Ruddlesden-Popper Sr2TiO4 (I4/mmm), +1% biaxial strain in the (110) plane by PBEsol => mean atomic volume 13.6 Å³ per atom [expt.: unstrained Sr2TiO4 (I4/mmm): volume = 13.58 Å³/atom (diffraction)]
Ca2N2S (C2/c) by r2SCAN+SOC => ΔEf -1.29 eV atom⁻¹
ZnCdGeSe₄ (I4̄) by PET-MAD-S 1.6 (machine-learned potential) => G_VRH 18.58 GPa, Young's modulus (Voigt–Reuss–Hill average) 47.29 GPa, maximum zone-centre phonon frequency ω_max of the modelled cell 270.0 cm⁻¹, Poisson's ratio (Voigt–Reuss–Hill average) 0.273, polycrystalline longitudinal sound velocity 3.428 km/s, transverse acoustic velocity vT in polycrystalline form 1.917 km/s
SnSeS4 (P2/m) by optB88-vdW => bulk elastic modulus 37 GPa
KDyTe2 (R-3m) by PBEsol => mean atomic volume 34.4 Å³ per atom
CuIn₃P₂Te₂ (P4̄m2) by TASK => calculated minimum direct band gap 0.688 eV
ordered Hg₀.₅Mg₀.₅Se (Pmc2₁) by HSE06 (remark: without LO-TO splitting) => highest phonon wavenumber at q = 0 (without LO–TO splitting) 280 cm⁻¹
LaSH (P6₃/mmc) by PBEsol => mean atomic volume 17.3 Å³ per atom
Y₃PdCu₂ (P4/mmm) by PBEsol => bulk elastic modulus 84 GPa
Al4GeHfO10 (Amm2), at 2.5 GPa by PET-MAD-S 1.6 (machine-learned potential) => softest optical mode frequency at q = 0 (negative if unstable) 125.4 cm⁻¹
K₃Na₃O₂S (Cm) by MACE-MPA-0 (machine-learned potential) => G_VRH 9.14 GPa, Young's modulus (Voigt–Reuss–Hill average) 23.70 GPa, maximum zone-centre phonon frequency ω_max of the modelled cell 331.3 cm⁻¹, formation energy referenced to the P3̄1m phases of K₆O₂S and Na₆O₂S -3.801 meV per atom, Poisson's ratio (Voigt–Reuss–Hill average) 0.296, polycrystalline longitudinal sound velocity 4.136 km/s
ordered Sn₂.₅Ge₀.₅C₂ (Imm2) by LAK (remark: doubtful: it includes the strain energy of another functional's geometry) => ΔEf 0.82 eV atom⁻¹